SevenNet-l3i5 (machine-learned potential) run on HfZr2NbS8 (#25) (remark: without LO-TO splitting) finished: highest phonon wavenumber at q = 0 (without LO–TO splitting) = 381 cm⁻¹
PBE run on zinc-blende AlN, +0.8% (001) biaxial strain (remark: without LO-TO splitting) finished: highest phonon wavenumber at q = 0 (without LO–TO splitting) = 631 cm⁻¹ [experiment: AlN (F-43m): highest zone-centre phonon 646 cm⁻¹ (film, infrared spectroscopic ellipsometry)]
LDA run on L12 TaIr3 (Pm-3m) (remark: without LO-TO splitting) finished: highest phonon wavenumber at q = 0 (without LO–TO splitting) = 187 cm⁻¹
SevenNet-l3i5+D3(BJ) (machine-learned potential) run on Cu2ScAlO4 (#10) (remark: without LO-TO splitting) finished: highest phonon wavenumber at q = 0 (without LO–TO splitting) = 719 cm⁻¹
r2SCAN run on Ti4CN3 (Pm-3m), at 10 GPa (remark: without LO-TO splitting) finished: highest phonon wavenumber at q = 0 (without LO–TO splitting) = 647 cm⁻¹
PBE run on rock-salt NaBr (Fm-3m), +3% uniaxial strain along [001] (remark: without LO-TO splitting) finished: highest phonon wavenumber at q = 0 (without LO–TO splitting) = 134 cm⁻¹ [experiment: NaBr (Fm-3m): highest zone-centre phonon 135 cm⁻¹ (film, far-infrared transmission)]
MACE-MPA-0 (machine-learned potential) run on CuZrN2 (#166) (remark: without LO-TO splitting) finished: highest phonon wavenumber at q = 0 (without LO–TO splitting) = 491 cm⁻¹
LDA run on Ta3Mo (#123) (remark: without LO-TO splitting) finished: highest phonon wavenumber at q = 0 (without LO–TO splitting) = 206 cm⁻¹
PET-MAD-S 1.6 (machine-learned potential) run on CaSbI (#69) (remark: without LO-TO splitting) finished: highest phonon wavenumber at q = 0 (without LO–TO splitting) = 203 cm⁻¹
PET-OMat-S (machine-learned potential) run on CoCu4O5 (#156) (remark: without LO-TO splitting) finished: highest phonon wavenumber at q = 0 (without LO–TO splitting) = 458 cm⁻¹
PET-OMat-S (machine-learned potential) run on NaKNbSe2 (P3m1) (remark: without LO-TO splitting) finished: highest phonon wavenumber at q = 0 (without LO–TO splitting) = 250 cm⁻¹
PET-OMat-S (machine-learned potential) run on Co2Cu (#123) (remark: without LO-TO splitting) finished: highest phonon wavenumber at q = 0 (without LO–TO splitting) = 328 cm⁻¹
PET-OMat-S (machine-learned potential) run on zinc-blende GaAs (#216) (remark: without LO-TO splitting) finished: highest phonon wavenumber at q = 0 (without LO–TO splitting) = 252 cm⁻¹ [experiment: highest zone-centre phonon 269 cm⁻¹ (far-infrared ellipsometry)]
PET-OMat-S (machine-learned potential) run on TiNbAl6 (Cmmm), -0.5% uniaxial strain along [100] (remark: without LO-TO splitting) finished: highest phonon wavenumber at q = 0 (without LO–TO splitting) = 380 cm⁻¹
r2SCAN run on cubic ReO3 (remark: without LO-TO splitting) finished: highest phonon wavenumber at q = 0 (without LO–TO splitting) = 689 cm⁻¹
PBEsol run on RbNaO8I2 (R-3m) (remark: without LO-TO splitting) finished: highest phonon wavenumber at q = 0 (without LO–TO splitting) = 842 cm⁻¹